First-principles data

compound  symmetry  case  functional  remark  result  measured
SnPbScI₇ (tin lead scandium iodide)  Cm  -  PET-OMAD-S (machine-learned potential)  -  lowest optical phonon at the zone centre (negative if imaginary) 14.78 cm⁻¹  -
YAgSe₂ (yttrium silver selenide)  C2/m  +0.5% isotropic strain within the (010) plane  r2SCAN  -  energy relative to the unstrained cell 0.312 meV/atom; mean in-plane stress, positive in tension 0.380 GPa  -
Cd1 Cu2 Ge1 Se2 Te2  C2  -  SevenNet-l3i5 (machine-learned potential)  -  lowest optical phonon at the zone centre (negative if imaginary) 43.07 cm⁻¹  -
spinel MgGa2O4  Fd-3m  -  r2SCAN  -  volume 10.4 Å³/atom  -
In2 N1 Sb1  R3m  -  HSE03  -  calculated band gap 0.00 eV  -
COS  R3m  -  HSE06+D3  -  calculated smallest direct gap 6.373 eV  -
Nb4Mo3Pt  Pmmm  -  r2SCAN  -  volume 16.7 Å³/atom  -
LiYS₂ (lithium yttrium sulfide)  P3̄m1  -  TASK  -  calculated band gap 3.10 eV  -
PtPbF₆ (platinum lead fluoride)  R3̄  -  PBEsol  -  lowest optical phonon at the zone centre (negative if imaginary) 85.11 cm⁻¹  -
Cs2 O5 P2 S1  Imm2  -  PBEsol  -  volume 23.4 Å³/atom  -
Al1 B1 N2  Pm  +1.5% isotropic strain within the (100) plane  HSEsol  -  calculated smallest direct gap 4.477 eV  -
silver aluminium selenide  P3m1  uniaxial strain ε = +1.5% along [11̄00]  r2SCAN  without LO-TO splitting  top optical phonon 359 cm-1  -
Zr₃NbN₂ (zirconium niobium nitride)  Amm2  -  r2SCAN  -  energy of formation -1.28 eV/atom  -
Ir2CuAl  Fm-3m  -  HSE06  -  elastic constant C44 150.5 GPa; Poisson's ratio (Hill average) 0.294; longitudinal speed of sound in a polycrystal 5.224 km/s; transverse speed of sound in a polycrystal 2.820 km/s; elastic Debye temperature 397.2 K  -
BaCa2Y  P4/mmm  -  MACE-MPA-0 (machine-learned potential)  doubtful: it relaxed to a cell whose proportions differ from the given one's by over 8%  energy of formation 0.10 eV/atom  -
As1 Cd1 Ge2 Mg1 P3  P1  uniaxial strain ε = +1.5% along [010]  HSE06  -  calculated smallest direct gap 1.869 eV  -
InHf₄N₄ (indium hafnium nitride)  I4/m  -  r2SCAN  without LO-TO splitting  top optical phonon 534 cm-1  -
Sr-Cu-Sn compound SrCuSn₃  I4mm  -  MACE-MPA-0 (machine-learned potential)  -  lowest optical phonon at the zone centre (negative if imaginary) 47.85 cm⁻¹  -
Nb-Au compound NbAu₅  Cmmm  -  HSE06  -  calculated band gap 0.00 eV  -
Ca4 Pb1 Se4 Te1  I4/m  -  r2SCAN  -  density 4.781 g/cm³; mean distance to the nearest neighbour 2.966 Å; lattice constant a 9.600 Å; lattice constant c 6.113 Å; mean distance from the Ca site to its 6 nearest neighbours 3.031 Å  -
O8 Si3 Ti1  Cmmm  -  PET-MAD-S 1.6 (machine-learned potential)  -  volume 8.4 Å³/atom  -
CdHgTe₂ (cadmium mercury telluride)  P4̄m2  periodic 1/1 multilayer  Stillinger-Weber (force field)  -  volume 33.8 Å³/atom  -
KGeO2H  Cmcm  -  PBEsol  -  energy of formation -0.98 eV/atom  -
Ca₃Ti₂O₇ (calcium titanium oxide)  I4/mmm  in the unit cell of Sr₃Ti₂O₇  HSE06  -  calculated smallest direct gap 3.787 eV  unstrained Ca3Ti2O7 (Cmc21): band gap = 3.94 eV (single crystal, 300 K, optical absorption)
Al-La-Y compound AlLa₂Y  I4̄m2  -  PBEsol  -  lowest optical phonon at the zone centre (negative if imaginary) 15.27 cm⁻¹  -
Ag₃Sb₁₁ (silver antimonide)  Cm  -  PBEsol  -  volume 32.1 Å³/atom  -
AgNi2Au2Sn  Imm2  -  PET-OMat-S (machine-learned potential)  -  energy of formation 0.05 eV/atom  -
CaAg₂Te₂ (calcium silver telluride)  P3̄m1  -  PBEsol  doubtful  static permittivity 15.4  -
Bi₄O₇ (bismuth oxide)  P1̄  -  MACE-MPA-0 (machine-learned potential)  -  volume 16.1 Å³/atom  volume = 15.47 Å³/atom (diffraction)
B20 PtAl  P213  +0.75% shear strain between [110] and [001]  r2SCAN-L  -  density of states within about 0.2 eV of the Fermi level 0.221 states/eV per atom; energy relative to the unstrained cell 0.199 meV/atom; shear stress 0.559 GPa  -
Sc-Hf-Zr compound ScHf₃Zr  Cm  -  PBEsol  -  volume 21.8 Å³/atom  -
Y2WMo  P4mm  -  PET-OMat-S (machine-learned potential)  -  shear modulus (Hill average) 33.58 GPa; Young's modulus (Hill average) 87.52 GPa; elastic constant C11 182.0 GPa; elastic constant C12 43.83 GPa; elastic constant C13 36.88 GPa; elastic constant C33 98.09 GPa  -